Calculated properties

When rock salt GaN with Mg on 12.5% of the cation sites and Si on 12.5% of the cation sites (stress-free, one quasi-random Ga36Mg6Si6N48 cell) is calculated with r2SCAN+rVV10 (remark: not checked against measurements), the lattice constant a is 4.188 Å.

When wurtzite Al$_{0.75}$Sc$_{0.25}$N with 4.17% of the anions replaced by As (0 GPa, Al$_{36}$Sc$_{12}$N$_{46}$As$_2$ quasirandom supercell, single configuration) is calculated with GGA-PBEsol (remark: not checked against measurements), the lattice constant a is 3.260 Å and the lattice constant c is 5.038 Å.

When TiSi$_2$ (No. 70) (a is the shortest and c the longest lattice vector) is calculated with r²SCAN, the lattice constant a is 4.779 Å, the lattice constant b is 8.227 Å and the lattice constant c is 8.523 Å. When it is measured, a = 4.8, b = 8.27, c = 8.55 Å (quoted from Rosenkranz and Frommeyer, on the paper's own axes).

We ran GGA-PBEsol on CsCl-type TiBe and found that its lattice constant a is 2.906 Å. In the lab, it shows a = 2.94 Å (B2, CsCl type, metastable phase, approximate stoichiometry).

We ran DFT-LDA on rutile-type TiO$_2$ (epitaxial (111) film, +1% misfit strain, C2/c phase, ideal rutile frame with a ≤ b) (remark: not checked against measurements; its symmetry isn't settled) and found that its lattice constant a is 4.584 Å, its lattice constant b is 4.584 Å, its lattice constant c is 2.916 Å, its volume per formula unit is 30.64 Å³ and its largest deviation of a cell angle from 90° is 0.7 degrees.

We ran r2SCAN+rVV10 on planar-constrained hexagonal h-Al$_{0.75}$Sc$_{0.25}$N with 16.7% of the cations replaced by Ga (pinned to the wurtzite polymorph's (0001) surface mesh, biaxial in-plane strain of +2%, cation disorder from a single Al$_{28}$Sc$_{12}$Ga$_8$N$_{48}$ SQS) (remark: not checked against measurements) and found that its lattice constant a is 3.292 Å and its lattice constant c is 4.458 Å.

When L12 LaPd3 (Pm-3m) is calculated with GGA-PBEsol, the lattice constant a is 4.151 Å. In the lab, it shows a = 4.233 Å (ordered Cu3Au type).

When GaN (wurtzite), Mg content 25% and Nb content 12.5% of cation sites (0 GPa, Ga$_{30}$Mg$_{12}$Nb$_6$N$_{48}$ quasirandom supercell, single configuration) is calculated with r²SCAN (remark: not checked against measurements), the lattice constant a is 3.267 Å and the lattice constant c is 5.229 Å.

When LuPt (No. 62) (setting with b shortest and a longest) is calculated with r²SCAN, the lattice constant a is 6.844 Å, the lattice constant b is 4.420 Å and the lattice constant c is 5.469 Å.

When polar o-ZrO$_2$ with 18.8% of the cations replaced by Cr and 4.69% of the O sites left vacant as compensation (0 GPa, Zr$_{26}$Cr$_6$O$_{61}$ quasirandom supercell, single configuration) is calculated with r2SCAN+rVV10 (remark: not checked against measurements; the polar phase is strongly distorted), the lattice constant a is 5.202 Å, the lattice constant b is 5.036 Å and the lattice constant c is 5.059 Å.

We ran r2SCAN+rVV10 on ZnO (wurtzite), Li content 25% and Ga content 25% of cation sites (0 GPa, Zn$_{24}$Li$_{12}$Ga$_{12}$O$_{48}$ quasirandom supercell, single configuration) (remark: not checked against measurements) and found that its lattice constant a is 3.186 Å and its lattice constant c is 5.098 Å.

We ran GGA-PBEsol on wurtzite-structure GaN with 16.7% of its cation sites occupied by Y ((0001) epitaxial film, +2% biaxial strain, alloy modeled by one Ga$_{40}$Y$_8$N$_{48}$ SQS) (remark: not checked against measurements) and found that its lattice constant a is 3.353 Å and its lattice constant c is 5.165 Å.

We ran DFT-LDA on a perovskite superlattice with SrTiO$_3$ and LaAlO$_3$ layered parallel to the (110) plane (1 and 1 cation planes in turn, stress-free, space group Pmma, pseudocubic axes a ≤ b) (remark: not checked against measurements; its symmetry isn't settled) and found that its lattice constant a is 3.799 Å, its lattice constant b is 3.799 Å, its lattice constant c is 3.812 Å, its volume per formula unit is 55.02 Å³ and its mean bond angle at the anions that join octahedra is 168.7 degrees.

When planar-constrained hexagonal h-GaN with 25% of the cations replaced by Sc (pinned to the wurtzite polymorph's (0001) surface mesh, biaxial in-plane strain of -3%, cation disorder from a single Ga$_{36}$Sc$_{12}$N$_{48}$ SQS) is calculated with DFT-LDA (remark: not checked against measurements), the lattice constant a is 3.142 Å and the lattice constant c is 5.449 Å.

We ran DFT-LDA on wurtzite GaN with In on 41.7% of the cation sites (stress-free, one quasi-random Ga28In20N48 cell) (remark: not checked against measurements) and found that its lattice constant a is 3.297 Å and its lattice constant c is 5.358 Å.

We ran DFT-LDA on anatase TiO2 with 4 In for Ti and 4 Ta for Ti in 8 formula units (lowest arrangement found, stress-free, space group P2/c, the ideal anatase cell's axes a ≤ b) (remark: not checked against measurements) and found that its lattice constant a is 3.924 Å, its lattice constant b is 3.924 Å, its lattice constant c is 10.528 Å, its volume per formula unit is 40.53 Å³ and its largest deviation of a cell angle from 90° is 0.4 degrees.

When wurtzite-structure ZnO with 41.7% of its cation sites occupied by Ca (0 GPa, Zn$_{28}$Ca$_{20}$O$_{48}$ quasirandom supercell, single configuration) is calculated with r²SCAN (remark: not checked against measurements), the lattice constant a is 3.509 Å and the lattice constant c is 5.141 Å.

We ran r2SCAN+rVV10 on a perovskite SrTiO$_3$ supercell of 4 formula units with 1 Ti replaced by Al and another 1 by Ta (lowest-energy config. found, stress = 0, SG P4/m, pseudocubic a ≤ b ≤ c) (remark: not checked against measurements) and found that its lattice constant a is 3.874 Å, its lattice constant b is 3.874 Å, its lattice constant c is 3.917 Å, its volume per formula unit is 58.80 Å³ and its mean bond angle at the anions that join octahedra is 172.6 degrees.

We ran DFT-LDA on a cell of 16 MgO formula units in the NaCl structure with 1 Be substituting for Mg (biaxially strained (001) film, ε = +2%, Cm structure, pseudocubic axes a$_{pc}$ ≤ b$_{pc}$) (remark: not checked against measurements) and found that its lattice constant a is 4.229 Å, its lattice constant b is 4.229 Å, its lattice constant c is 4.098 Å, its volume per formula unit is 18.33 Å³ and its largest deviation of a cell angle from 90° is 0.2 degrees.

We ran HSE on wurtzite-structure Ga$_{0.75}$Sc$_{0.25}$N with 4.17% of its cation sites occupied by Gd (0 GPa, Ga$_{34}$Sc$_{12}$Gd$_2$N$_{48}$ quasirandom supercell, single configuration) (remark: not checked against measurements) and found that its lattice constant a is 3.303 Å and its lattice constant c is 5.217 Å.

When planar-constrained hexagonal h-ZnO with 33.3% of the cations replaced by Cd (0 GPa, Zn$_{32}$Cd$_{16}$O$_{48}$ quasirandom supercell, single configuration) is calculated with r2SCAN+rVV10 (remark: not checked against measurements), the lattice constant a is 3.545 Å and the lattice constant c is 4.582 Å.

We ran r2SCAN+rVV10 on planar-constrained hexagonal h-Al$_{0.67}$Sc$_{0.33}$N with 4.17% of the cations replaced by Gd (0 GPa, Al$_{30}$Sc$_{16}$Gd$_2$N$_{48}$ quasirandom supercell, single configuration) (remark: not checked against measurements) and found that its lattice constant a is 3.457 Å and its lattice constant c is 4.346 Å.

When C-doped polar orthorhombic ZrO$_2$ (Pca2₁) with C on 3.12% of cation sites (0 GPa, Zr$_{31}$CO$_{64}$ quasirandom supercell, single configuration) is calculated with HSE (remark: not checked against measurements), the lattice constant a is 5.268 Å, the lattice constant b is 5.065 Å and the lattice constant c is 5.085 Å.

When polar o-Hf$_{0.75}$Zr$_{0.25}$O$_2$ with 6.25% of the cations replaced by Ga and 1.56% of the O sites left vacant as compensation (0 GPa, Hf$_{23}$Zr$_7$Ga$_2$O$_{63}$ quasirandom supercell, single configuration) is calculated with DFT-LDA (remark: not checked against measurements), the lattice constant a is 5.181 Å, the lattice constant b is 4.975 Å and the lattice constant c is 5.004 Å.